DFT results

At the GGA-PBEsol level, Fe2CoGe (P4/mmm) (-0.5% biaxial strain in the (100) plane) shows a softest optical mode frequency at q = 0 (negative if unstable) of 156.0 cm-1.
At the HISS level, chalcopyrite CuAlS2 (I-42d, tetragonal) (-1.5% biaxial strain in the (110) plane) shows a volume per atom of 18.2 Å³/atom. Measurements on unstrained CuAlS2 (I-42d) find a volume of 18.38 Å³/atom (diffraction).
At the HSE level, NbW2Mo3 (Amm2, orthorhombic) shows a volume per atom of 15.9 Å³/atom.
At the SCAN level, Ru3InSi2 (P4/mmm, tetragonal) shows a density of states N(E) averaged over approximately E_F ± 0.2 eV of 0.441 states/eV per atom.
At the PET-OMAD-S+D3(BJ) (machine-learned potential) level, γ-InSe (+3% shear strain between [1-100] and [0001]) (remark: without LO-TO splitting) shows a highest optical phonon frequency at Γ of 228 cm-1. In experiments on unstrained InSe (gamma (layered), R3m), the highest zone-centre phonon is 227 cm⁻¹ (Raman).
According to GGA-PBEsol, Nb3CoAl3Ge2 (P-62m, hexagonal) has an enthalpy of formation of -0.43 eV atom⁻¹.
At the SOGGA11-X level, 3R-AgAlO2 (-0.75% uniaxial strain along [1-100]) shows a calculated band-gap energy of 4.92 eV. Measurements on unstrained AgAlO2 (R-3m) find an optical gap of 3.6 eV (powder, diffuse reflectance).
According to rVV10, CaGeBr4 (C2/m, monoclinic) (on the lattice of CaGeCl4) (remark: without LO-TO splitting) has a highest optical phonon frequency at Γ of 252 cm-1.
According to HSE, monoclinic HfO2 (P21/c) (+3.38% shear strain between [001] and [010]) has a calculated band-gap energy of 5.64 eV. Measurements on unstrained HfO2 (monoclinic, P21/c) find a band gap of 5.7 eV.
According to r²SCAN, Cd2MnI6 (P-31m, trigonal) (on the lattice of Ca2MnI6) has a magnetic moment per atom of 0.56 Bohr magnetons per atom.
According to EAM (force field), Ti2AgCu (P4mm, tetragonal) (remark: doubtful: it relaxed to a cell whose proportions differ from the given one's by over 8%) has a G_VRH of 28.37 GPa, a Hill-averaged Young's modulus of 77.54 GPa, an elastic stiffness c11 of 106.0 GPa, an elastic stiffness c12 of 84.83 GPa, an elastic stiffness c13 of 97.28 GPa and an elastic stiffness c33 of 115.4 GPa.
At the PET-MAD-S 1.6 (machine-learned potential) level, Sr2PdCuN (P4/mmm, tetragonal) (remark: without LO-TO splitting) shows a highest optical phonon frequency at Γ of 662 cm-1.
According to PBEsol+SOC, Ti3Mg2 (R-3m, rhombohedral) has a density of states N(E) averaged over approximately E_F ± 0.2 eV of 1.301 states/eV per atom, a highest spin magnetic moment among all atomic sites of 0.724 Bohr magnetons and a largest orbital moment magnitude on any atom of 0.014 Bohr magnetons.
At the r²SCAN level, LuMg5Pd3Zn3 (Imm2, orthorhombic) shows an enthalpy of formation of -0.44 eV atom⁻¹.
At the r²SCAN level, RbYSSe (R3m, rhombohedral) shows a softest optical mode frequency at q = 0 (negative if unstable) of 74.72 cm-1.
According to HISS, CN (Pnnm, orthorhombic) (-1.5% biaxial strain in the (010) plane) has a calculated band-gap energy of 6.50 eV.
At the GGA-PBEsol level, ordered Ga0.2In0.8As (Imm2, orthorhombic) shows a highest Gamma-point phonon wavenumber of the calculated cell of 242.3 cm-1.
At the PET-OMat-S (machine-learned potential) level, Ti4RhPd (P4/mmm, tetragonal) (-3% biaxial strain in the (001) plane) shows a softest optical mode frequency at q = 0 (negative if unstable) of 93.18 cm-1.
At the GGA-PBEsol level, ordered AlP0.4As0.6 (C2, monoclinic) shows a static dielectric constant of 11.1.
At the rSCAN level, L10 MnPd (P4/mmm) (+2% uniaxial strain along [001]) shows a magnetic moment per atom of 0.00 Bohr magnetons per atom.
At the HSE level, Lu2YAlO6 (R-3, rhombohedral) (on the lattice of La2YAlO6) shows a calculated minimum direct band gap of 5.321 eV.
According to HSE, Cs3TaS2Se2 (Fmm2) (+1% biaxial strain in the (001) plane) has a longest S bond length in the first coordination shell of 2.253 angstrom and an out-of-plane strain ε_⊥ for the (001) orientation of -0.482 %.
According to SevenNet-l3i5 (machine-learned potential), Y2BiO2 (I4/mmm, tetragonal) (+1.2% biaxial strain in the (100) plane) has a softest optical mode frequency at q = 0 (negative if unstable) of 55.00 cm-1.
According to r²SCAN, Mg2Zn3O5 (I4/mmm) (+3% biaxial strain in the (001) plane) has a unit-cell edge length a of 3.096 angstrom, a unit-cell parameter c of 20.67 angstrom, a ρ of 5.446 g/cm^3, an average nearest-neighbor distance of 2.063 angstrom, a shortest Zn–neighbor distance in the first coordination shell of 2.066 angstrom and a longest Zn bond length in the first coordination shell of 2.189 angstrom.